At the DFT-PBEsol level, LaLuY2O6 (space group Pm) (+0.5% uniaxial strain along [100]) shows a calculated direct gap E$_{g}$,dir of 4.036 eV.
At the HSEsol level, GaAl$_{2}$P$_{3}$ (space group P3m1, No. 156) (at p = 2 GPa) shows a calculated direct gap E$_{g}$,dir of 3.061 eV.
At the DFT-HSE06 level, Ag$_{3}$BiS$_{4}$ (space group I-42m, No. 121) (remark: doubtful) shows a calculated direct gap E$_{g}$,dir of 0.242 eV.
At the evGW0@PBEsol level, NaIrS$_{2}$ (space group R3m, No. 160) shows a calculated direct gap E$_{g}$,dir of 1.713 eV.
At the RS-DDH level, ordered Sc$_{0.5}$Ga$_{0.5}$N (space group P2/m, No. 10) (ε$_{biax}$ = -1.2% in the (100) plane) shows a calculated direct gap E$_{g}$,dir of 2.351 eV.
At the r2SCAN0 level, Ga2AlTe3 (space group C2/m) (+2.4% uniaxial strain along [010], other dimensions held) shows a calculated direct gap E$_{g}$,dir of 2.610 eV.
According to DFT-PBEsol, Li$_{3}$MoO$_{3}$F$_{3}$ (space group R3, No. 146) (at p = 1.5 GPa) has a calculated direct gap E$_{g}$,dir of 4.207 eV.
According to DFT-PBEsol, ordered K$_{0.5}$Na$_{0.5}$Se$_{3}$At (space group R3, No. 146) has a calculated direct gap E$_{g}$,dir of 1.059 eV.
At the DD-r2SCANH level, ordered AlAs$_{0.2}$Sb$_{0.8}$ (space group Imm2, No. 44) (at p = 0.5 GPa) shows a calculated direct gap E$_{g}$,dir of 1.631 eV.
According to DFT-r2SCAN, B1 aluminum nitride ([110]–[001] shear strain: +2.4%) has a calculated direct gap E$_{g}$,dir of 6.427 eV. Experimentally, AlN (F-43m) has a smallest direct gap of 5.93 eV (film, spectroscopic ellipsometry).
At the DFT-HSE06 level, Pb$_{5}$CdS$_{6}$ (space group P-3m1, No. 164) shows a calculated direct gap E$_{g}$,dir of 1.027 eV and a harmonic mean of the directional hole effective masses of 0.218 m₀.
At the GW (G0W0@HSE06) level, ordered Mg$_{0.25}$Zn$_{0.75}$Te (space group P-4m2, No. 115) shows a calculated direct gap E$_{g}$,dir of 2.865 eV. As measured, Mg0.25Zn0.75Te (alloy, F-43m) has a band gap of 2.4 eV (UV-vis-NIR transmittance).